Calculated properties

Sn<sub>2</sub>Ti<sub>2</sub>ZrS<sub>10</sub> (P3m1) by DD-r2SCANH -> computed widest gap near the Fermi level 1.215 eV, computed gap between filled and empty levels 1.215 eV
CuTaGe(0 0 1) surface (Pnma), 3.7 Å film by DFT-PBEsol -> work function 4.2 eV
AlPdCaSi<sub>2</sub>(1 0 0) surface (I-4m2), 4.1 Å film by DFT-PBEsol -> work function 3.9 eV
Ga<sub>2</sub>Hf (Cmmm) by DFT-r2SCAN -> volume 17 Å³ per atom; vs lab value: Ga2Hf (I41/amd): volume 17.36 Å³/atom (diffraction)